| crystal | space group | case | method | mean atomic volume [Å³/atom] | expt. |
|---|---|---|---|---|---|
| rhombohedral Ge1 S3 Sr1 | R3m | - | PET-MAD-S 1.6 (machine-learned potential) | 22.3 | - |
| trigonal Ge1 Si2 | P3m1 | +1% [0001] uniaxial strain | Tersoff (force field) | 21.0 | - |
| monoclinic Ba1 Cr1 O5 Si1 | C2/c | - | PBE+U | 13.0 | - |
| trigonal ordered Hg$_{0.5}$Zn$_{0.5}$S$_{0.5}$Se$_{0.5}$ | P3m1 | (11$\bar{2}$0) in-plane biaxial strain of +1% | PBEsol | 24.0 | - |
| tetragonal Ag1 In1 O6 V2 | P4/mmm | 8 GPa | PET-OMat-S (machine-learned potential) | 11.0 | - |
| HfTi3O8 | C222 | +1.2% uniaxial strain along [010] | PET-OMAD-S (machine-learned potential) | 12.0 | - |
| monoclinic As1 B4 N3 | Cm | - | GFN1-xTB (tight binding) | 7.7 | - |
| hexagonal ZnTe (zinc telluride) | P6$_{3}$mc | (0001) in-plane biaxial strain of +1% | PET-MAD-S 1.6+D3(BJ) (machine-learned potential) | 28.4 | unstrained ZnTe (F-43m): volume = 28.08 Å³/atom (diffraction) |
| Zn5S4Se | Immm | - | LDA | 15.9 | - |
| Heusler MnCo2Si | Fm-3m | at 2.5 GPa | MACE-MPA-0 (machine-learned potential) | 10.9 | MnCo2Si (Fm-3m) at ambient pressure: volume = 11.09 Å³/atom (diffraction) |
| trigonal ordered CuS$_{0.5}$Se$_{0.5}$ | P3m1 | - | LDA | 17.4 | - |
| rock-salt magnesium selenide | - | - | PBE | 20.9 | - |
| Mn3HgS3Se | Pm | - | PBEsol | 23.0 | - |
| monoclinic Ta2 Ti1 W3 | P2/m | (100) in-plane biaxial strain of -1.2% | PBE | 16.6 | - |
| monoclinic Al1 B3 N2 P2 | Cm | - | r2SCAN+D3(BJ) | 12.1 | - |
| monoclinic ordered Ga$_{0.5}$Al$_{0.5}$BN$_{2}$ | Cm | (100) in-plane biaxial strain of -3% | PBEsol | 7.9 | - |
| rhombohedral antimony selenide | - | - | revPBE+D3 | 28.2 | Sb2Se3 (Pnma): volume = 27.09 Å³/atom (diffraction) |
| Sc3CoGeSi | Pnma | - | PBE | 18.2 | - |
| BaPbTi2O6 | P4/mmm | - | PBEsol | 12.4 | - |
| C15 CaPt2 | Fd-3m | - | vdW-DF2 | 20.9 | - |
| CdHgSTe | R3m | -3% biaxial strain in the (0001) plane | PBE | 30.2 | - |
| MgZnPI | P3m1 | +1.6% biaxial strain in the (0001) plane | PET-OMat-S (machine-learned potential) | 30.1 | - |
| cubic Ti1 W1 | Pm$\bar{3}$m | (001) in-plane biaxial strain of -0.5% | PBEsol | 15.4 | - |
| rhombohedral Pb1 Se3 Sn1 | R3m | - | rev-vdW-DF2 | 27.2 | - |